Simulation summary

DFT (r2SCAN) gives CoRu4Al5 [P4/mmm] a computed energy band gap of 0.00 eV.
DFT (PBE) predicts that NbNiP2 [Pnma] has a computed energy band gap of 0.00 eV.
DFT (PBE) predicts that TiSi2C3 [R3m] has a computed energy band gap of 1.10 eV.
DFT (r2SCAN) predicts that BaCu2O3 [C2/c] has a computed energy band gap of 0.00 eV.
In experiments on RbGeCl3 (P21/m), the optical gap is 3.9 eV (powder, UV-visible absorption edge). hybrid DFT (HSE06) gives RbGeCl3 [R3m] a computed energy band gap of 2.04 eV.
DD-r2SCANH with spin-orbit coupling gives Pb3S2I2 [R-3m] a computed energy band gap of 1.10 eV.
r2SCAN+rVV10 predicts that Rb2AgGdCl6 [Fm-3m] has a computed energy band gap of 3.13 eV.
DFT (r2SCAN) predicts that Li4CdO3 [R-3m] has a computed energy band gap of 3.16 eV.
hybrid DFT (HSE06) predicts that Hf2ZrO6 [P-62m] has a computed energy band gap of 3.61 eV.
r2SCAN+rVV10 predicts that KBaZn2Sb4 [P4mm] has a computed energy band gap of 0.00 eV.
DFT (r2SCAN) gives Sr3Co2W2O12 [P-4m2] a computed energy band gap of 1.31 eV.
Measurements on HfS2 (1T, CdI2-type, P-3m1) find a band gap of 1.99 eV (300 K, optical absorption). hybrid DFT (HSE06) gives HfS2 [P63/mmc] a computed energy band gap of 1.03 eV.